Simulation summary

double perovskite Cs₂NaFeCl₆ / rev-vdW-DF2 / volume 27.3 Å³ per atom [measured: volume 27.64 Å³/atom (300 K, diffraction)]
monoclinic KPb₂Cl₅ (potassium lead chloride) (space group No. 14), geometry from r2SCAN plus rVV10 nonlocal correlation / B3LYP / calculated band gap 5.00 eV [measured: band gap 4.79 eV (monoclinic)]
T′-Nd₂CuO₄ (space group No. 139) / LAK (remark: 4f moments left out) / spin moment of Cu 0.55 μB [measured: ordered moment 0.46 μB (for Cu, neutron scattering)]
triclinic In1 P2 Se6 Tl1 (space group No. 2) / DFT-PBEsol / energy of formation -0.26 eV per atom
monoclinic CdP₄ (cadmium phosphide) (space group No. 14), r²SCAN-relaxed geometry / DD-RSH-CAM with spin-orbit coupling / calculated least direct gap 1.17 eV [measured: band gap 0.91 eV]
A15 Mo3Si (space group Pm-3n) / HSEsol / isotropic shear modulus 157 GPa / isotropic Young's modulus 399 GPa / isotropic Poisson's ratio 0.274 / elastic constant C11 556 GPa / elastic constant C12 164 GPa / elastic constant C13 164 GPa [measured: Young's modulus 294.2 GPa (293 K), C11 505 GPa (single crystal, nanoindentation)]
alpha-NaFeO2-type KBiSe₂ / r2SCAN-L / energy of formation -0.90 eV per atom
monoclinic SmNbO₄ (samarium niobium oxide) (space group No. 15) / r2SCAN0 / electronic permittivity 4.05
D022 TiAl₃ / PBE0 / energy of formation -0.45 eV per atom [measured: formation enthalpy -146.4 kJ/mol (DO22, 298 K)]
chalcopyrite AgGaSe₂ (space group No. 122) / MS2 / bulk modulus 57 GPa [measured: bulk modulus 54.8 GPa (chalcopyrite)]
BaTm2ZnO5 (space group Pnma) / HSEsol / static permittivity 17.6 [measured: static permittivity 16.1 (at 9.9 GHz)]
fluorapatite (Ca₅(PO₄)₃F) / revPBE / calculated least direct gap 5.57 eV
hexagonal MnPtGa (space group P63/mmc) / DFT-PBEsol / spin moment of Mn 3.40 μB
tetragonal LaCoGe₃ (lanthanum cobalt germanide) (space group No. 107) / vdW-DF2 / lattice constant a 4.531 Å / lattice constant c 10.263 Å [measured: a = 4.351, c = 9.872 Å (tetragonal BaNiSn3 type, 300 K, powder X-ray diffraction)]
anti-ReO3 Cu₃N / r2SCANh (remark: the highest polar mode's) / TO phonon at Γ 675 cm⁻¹
ilmenite FeTiO3 (space group R-3) / vdW-DF3-opt2 / spin moment of Fe 3.34 μB [measured: ordered moment 4 μB (for Fe, approximate, neutron diffraction)]